rock-salt MnSe; hybrid DFT (HSE06) (remark: not the ground state); largest spin moment on one atom: 4.567 μB
BaSrCuO3 (Pmmn, No. 59), superlattice with a 2 + 2 repeat; r²SCAN+rVV10 (remark: doubtful); largest spin moment on one atom: 0.154 μB
KGdSe2 (R-3m, No. 166); mBEEF; largest spin moment on one atom: 6.846 μB
CeAgGe (P63mc, No. 186); DFT (PBEsol); largest spin moment on one atom: 0.799 μB [experiment: ordered moment 1.6 μB (for Ce, neutron powder diffraction)]
Na2ZnFeF6 (C2/m, No. 12), superlattice with a 1 + 1 repeat; DFT (r2SCAN); largest spin moment on one atom: 3.604 μB
CrSCl, 2D form; r²SCAN+rVV10; largest spin moment on one atom: 2.918 μB
Y2FeAu (P4/mmm); DFT (PBEsol) (remark: doubtful); largest spin moment on one atom: 1.512 μB
YErPd2As2P2 (P4mm, No. 99), superlattice with a 1 + 1 repeat; PBEsol+SOC; largest spin moment on one atom: 2.383 μB; largest orbital moment on one atom, in size: 3.229 μB
Cs2MnCdBr6 (P-6m2, No. 187), superlattice with a 2 + 2 repeat; SOGGA (remark: not the ground state); largest spin moment on one atom: 4.369 μB
AmOBr (P4/nmm); LDA+U; largest spin moment on one atom: 6.099 μB
HfTiFe8Zn2 (P-4m2, No. 115), superlattice with a 2 + 2 repeat; DFT (r2SCAN) (remark: doubtful: differences from other cells or methods may come from unequal k-meshes, smearings or other settings); largest spin moment on one atom: 2.039 μB
CsGdS2 (R-3m, No. 166); DFT (PBEsol); largest spin moment on one atom: 6.928 μB